Calculated properties

revPBE gives triclinic Li₂CuW₂O₈ (P1̄, no. 2) (+1.5% strain applied along the [100] axis) a calculated E_g of 0.47 eV.
DFT (PBE) gives monoclinic ordered W₀.₅Mo₁.₅N (Cm, no. 8) (ε_biax = -3% in the (001) plane) a calculated E_g of 0.00 eV.
DFT (PBEsol) gives TlGaPAs (P3m1) a frequency of the lowest Γ-point optical mode (negative values denote imaginary frequencies) of 36.90 cm-1.
DFT-LDA predicts that MgAg2In (Fm-3m) has a volume of 17.5 Å^3/atom.
optB88-vdW predicts that trigonal GeBi₂Sb₂Te₇ (P3m1, no. 156) (ε_biax = -0.8% in the (0001) plane) has a calculated E_g of 0.40 eV.
DFT (PBEsol) predicts that cubic PaIr₃ (Pm3̄m, no. 221) (ε_biax = -1.2% in the (001) plane) has a density of states within about 0.2 eV of the Fermi energy of 0.461 states/eV per atom, an avg. Fermi velocity v_F of 6.396 10⁵ m/s, a strain energy of 7.300 meV atom⁻¹ and an avg. in-plane stress (+ = tension) of -6.048 GPa.
r2SCAN meta-GGA predicts that tetragonal TaNbCN (P4/mmm, no. 123) ((001) plane strained biaxially by +2.4%, remaining dimensions unchanged) has a nearest-neighbor distance averaged over all atoms of 2.224 Å, a shortest Nb–neighbor distance in the first coordination shell of 2.224 Å and a d_max from Nb to its first coordination shell of 2.271 Å.
LAK predicts that orthorhombic Nb₂O₅ (Pmmn, no. 59) has a calculated E_g of 2.77 eV. When Nb2O5 (phase not stated) is measured, the band gap is 3.4 eV (n-type).
SCAN gives a sheet of InGaSe2 (-1.6% uniaxial strain in its plane, at right angles to a shortest lattice vector) (remark: doubtful) an ionization potential (IP) of 6.09 eV.
HSE06+D3(BJ) gives CdI2-type SnSe₂ a calculated E_g of 0.97 eV. Experimentally, SnSe2 (P-3m1) has a band gap of 1.0 eV (1T layered hexagonal (trigonal), optical absorption).
DFT-LDA predicts that trigonal HfSi₃C₂Ge₂ (P3m1, no. 156) has a density of states within about 0.2 eV of the Fermi energy of 0.295 states/eV per atom.
rSCAN gives WC-type NbN (ε_biax = +1% in the (0001) plane) a density of states within about 0.2 eV of the Fermi energy of 0.089 states/eV per atom.
rev-vdW-DF2 predicts that monoclinic CuCrP₂S₆ (C2, no. 5) has a volume of 18.8 Å^3/atom. When CuCrP2S6 (Pc) is measured, the volume is 19.53 Å³/atom (diffraction).
PET-OMAD-S (machine-learned potential) predicts that tetragonal Ca₄NSbBr₂ (I4̄m2, no. 119) has a volume of 25.7 Å^3/atom.
r2SCAN meta-GGA gives trigonal NbMo₃S₇Se (P3m1, no. 156) (remark: doubtful: it includes the strain energy of another functional's geometry) a ΔE_f of -0.97 eV per atom.
DFT-LDA predicts that trigonal Mo₃Si₅C₈ (P3m1, no. 156) has a density of states within about 0.4 eV of the Fermi energy of 0.395 states/eV per atom.
MACE-MPA-0+D3(BJ) (machine-learned potential) gives CdZnSn2O6 (R3) an elastic tensor component C44 of 25.41 GPa, a Poisson's ratio (Hill) of 0.363, a polycrystalline longitudinal sound velocity of 5.404 km/s, an aggregate shear-wave velocity V_S of 2.507 km/s and a θ_D from elastic constants of 363.5 K.
r2SCAN meta-GGA gives monoclinic Co₃Ir₂Si₁₀ (C2/m, no. 12) a ΔE_f of -0.44 eV per atom.
r2SCAN meta-GGA predicts that orthorhombic W₃Re (Immm, no. 71) (remark: without LO-TO splitting) has an ω_max(Γ) of 210 cm-1.
GFN1-xTB (tight binding) gives InGa3P4 (R3m) (+1.2% uniaxial strain along [1-100]) a volume of 23.3 Å^3/atom.
r2SCAN meta-GGA predicts that monoclinic InGaO₃ (C2/m, no. 12) (under an applied pressure of 4 GPa) has a d_max from O to its first coordination shell of 2.356 Å and a ΔV/V of -2.414 %.
Tersoff (force field) gives orthorhombic Ge₂Si (Imma, no. 74) (shear strain of +0.75% between the [001] and [100] directions) a strain energy of 0.260 meV atom⁻¹ and a shearing stress of 0.511 GPa.
DFT (PBEsol) predicts that tetragonal ordered Ge₀.₂₅Si₀.₇₅ (P4̄m2, no. 115) (ε_biax = -3% in the (100) plane) has a volume of 19.9 Å^3/atom.
MACE-MPA-0 (machine-learned potential) gives tetragonal RuAl₂ (I4/mmm, no. 139) (ε_biax = -1% in the (001) plane) a frequency of the lowest Γ-point optical mode (negative values denote imaginary frequencies) of 234.7 cm-1.